Computed values

Q: What does r2SCAN+U give for Sr7Cu16ZnO24 [Cm]?
A: The bulk modulus is 101 GPa.

Q: What does r2SCAN+rVV10 give for MgHgSi2As4 [I-4]?
A: The shear modulus is 33 GPa and the Young's modulus is 86 GPa.

When Ag2ZnSiS4 (Pc) is measured, the optical gap is 3.28 eV (at an unstated temperature, by diffuse reflectance spectroscopy) and the band gap is 3.28 eV (monoclinic, direct).
Q: What does HSE06 hybrid DFT give for Ag2ZnSiS4 [Pc]?
A: The theoretical least direct gap is 3.07 eV and the theoretical band gap with spin-orbit coupling is 2.96 eV.

Task: estimate the r2SCAN+rVV10 result for CuAsTe [Pnma].
Answer: magnetic moment 0.00 μB/atom

Task: estimate the HSE06 hybrid DFT result for Cu2Al2TeS3 [C2].
Answer: theoretical least direct gap 2.38 eV

Task: estimate the r2SCAN meta-GGA result for YCu2Al5 [Immm].
Answer: density 4.37 g/cm³, energy above competing phases 12 meV/atom, cohesive energy 4.11 eV/atom and states at Fermi level 0.27 per eV per atom

Q: What does HSEsol give for AgGa7Al8Sb16 [P1]?
A: The magnetic moment is 0.00 μB/atom.

Q: What does r2SCAN+rVV10 give for the (1 0 0) face of Zn4P6ON12 [I-43m]?
A: The semilocal electron affinity is 3.25 eV and the semilocal ionisation energy is 6.73 eV.

Q: What does r2SCAN meta-GGA give for Rb4OI2 [I4/mmm]?
A: The theoretical band gap is 1.28 eV.

Task: estimate the r2SCAN+rVV10 result for interstitial F in Mg3Te2Se [Cc].
Answer: binding energy of one added F atom 3.14 eV, volume that one added F atom takes up -0.1 Å³ and change of the cell's net moment with one F atom added 1 μB

When NaCl (Fm-3m) is measured, the band gap is 8.97 eV.
Q: What does r2SCAN+rVV10 give for rock-salt NaCl [Fm-3m]?
A: The theoretical band gap is 5.98 eV.

Task: estimate the r2SCAN meta-GGA result for AlSiTe [R-3m].
Answer: energy of the cheapest swap of two unlike atoms 1.23 eV

Task: estimate the HSE06 hybrid DFT result for Bi3AlO6 [Cmc21].
Answer: theoretical least direct gap 4.02 eV and theoretical band gap with spin-orbit coupling 3.13 eV

Measurements on TiTe2 (P-3m1) find a volume of 26.76 Å³/atom (diffraction).
Q: What does vdW-DF-cx give for 1T-titanium(IV) telluride [P-3m1]?
A: The volume is 25.7 Å³/atom.

Task: estimate the r2SCAN meta-GGA result for neutral V_{Al} in silver aluminum ditelluride [I-42d].
Answer: change of the net moment by a vacancy 0.96 μB

Task: estimate the r2SCAN meta-GGA result for LaPd12B6 [Cmc21].
Answer: volume 13.5 Å³/atom